Calculated properties

r2SCAN+rVV10 gives As<sub>26</sub>BaLa<sub>27</sub> [Pm-3m] a net spin moment of 0.00 Bohr magnetons per atom. r2SCAN meta-GGA gives Ag<sub>3</sub>Ni<sub>2</sub>O<sub>6</sub> [P6<sub>3</sub>/mcm] a net spin moment of 0.09 Bohr magnetons per atom. r2SCAN meta-GGA predicts that SiSn<sub>2</sub>Zr<sub>5</sub> [I4/mcm] has a cell volume per atom of 21.2 Å^3/atom. r2SCAN meta-GGA gives Ta<sub>9</sub>Zn<sub>2</sub> [P-1] a bulk modulus of 182 GPa. r2SCAN meta-GGA predicts that the (100) surface of KRu4Sb12 [Im-3] has a surface energy per unit area of 0.75 J m⁻². r2SCAN meta-GGA gives the (0 1 0) surface of CV<sub>3</sub> [Cmcm] a surface energy per unit area of 2.60 J m⁻². r2SCAN meta-GGA predicts that In<sub>2</sub>V<sub>2</sub>W<sub>15</sub> [P4/mmm] has a formation energy per atom of 0.01 eV/atom. r2SCAN+U predicts that La<sub>2</sub>O<sub>4</sub>Zn [P4<sub>2</sub>/ncm] has a cell volume per atom of 14.1 Å^3/atom. r2SCAN+rVV10 predicts that Bi<sub>3</sub>S<sub>6</sub>Sb [P2<sub>1</sub>/m] has a G of 19 GPa and a modulus of elasticity of 48 GPa. r2SCAN meta-GGA predicts that Hf<sub>7</sub>O<sub>16</sub>Ru [P1] has a formation energy per atom of -3.40 eV/atom. r2SCAN+rVV10 gives BiIn2O2F5 [Pnma] a bulk modulus of 117 GPa. r2SCAN+U gives O<sub>8</sub>RhScV<sub>2</sub> [C2/m] a net spin moment of 0.00 Bohr magnetons per atom. r2SCAN meta-GGA predicts that K2NiF4-type calcium orthogermanate [I4/mmm] has a cell volume per atom of 11.6 Å^3/atom. When Ca2GeO4 (Pnma) is measured, the volume is 14.46 Å³/atom (295 K, diffraction). HSE06 hybrid DFT gives Ga<sub>15</sub>Ho<sub>8</sub>Sb [P-6m2] a cell volume per atom of 20.9 Å^3/atom. an optimally tuned hybrid (PBE-based) predicts that Li2BeO2 [Pna21] has an excess of the minimum direct energy gap over E<sub>g</sub> as predicted by the optimally tuned hybrid of 0.00 eV, a tuned short-range Hartree–Fock exchange fraction of 34.8 % and a spatial spread of the Wannier orbital on which the hybrid functional is tuned of 0.90 Å². r2SCAN+rVV10 gives As<sub>2</sub>CsNaSi [C2/m] a cell volume per atom of 29.1 Å^3/atom.